DFT results

Task: estimate the LDA result for monoclinic W3MoS5Se3 (Cm, no. 8) (remark: doubtful: it includes the strain energy of another functional's geometry).
Answer: formation energy -0.9 eV atom⁻¹

Task: estimate the GGA-PBE result for Ti3Ag (Pm-3m).
Answer: formation energy 0.1 eV atom⁻¹

Q: What does GGA-PBE give for cubic manganese(II) selenide (Fm-3m, no. 225) (remark: not the ground state)?
A: The formation energy is -0.3 eV atom⁻¹.
In the lab, it shows a formation enthalpy of -156 kJ/mol, or -0.811 eV per atom (give or take 0.054, at 298 K, by Knudsen effusion).

Task: estimate the GGA-PBE result for L12 Fe3Ge.
Answer: formation energy -0.1 eV atom⁻¹

Task: estimate the GGA-PBE result for cubic Mg2AlTaO6 (Fm-3m, no. 225) (remark: doubtful: it includes the strain energy of another functional's geometry).
Answer: formation energy -2.4 eV atom⁻¹

Q: What does rev-vdW-DF2 give for hexagonal Ga2NP (P-6m2, no. 187)?
A: The formation energy is 0.4 eV atom⁻¹.

Task: estimate the GGA-PBE result for RbPb2PBr2 (P-6m2).
Answer: formation energy -0.8 eV atom⁻¹

Q: What does GGA-PBEsol give for hexagonal ZnSn3 (P63/mmc, no. 194)?
A: The formation energy is 0.1 eV atom⁻¹.

Task: estimate the GGA-PBE result for tetragonal Cu4SbAs (P4mm, no. 99).
Answer: formation energy 0.0 eV atom⁻¹

Task: estimate the GGA-PBE result for Mg2LaTaO6 (C2/m).
Answer: formation energy -2.8 eV atom⁻¹

Q: What does PET-OMat-S (machine-learned potential) give for monoclinic Pt3Fe (C2/m, no. 12) (remark: not the ground state)?
A: The formation energy is -0.2 eV atom⁻¹.
In the lab, Pt3Fe (Pm-3m) shows a formation enthalpy of -0.2145 eV/atom (high-temperature direct synthesis calorimetry).

Q: What does optB88-vdW give for TiNbMo2 (Fm-3m)?
A: The formation energy is -0.1 eV atom⁻¹.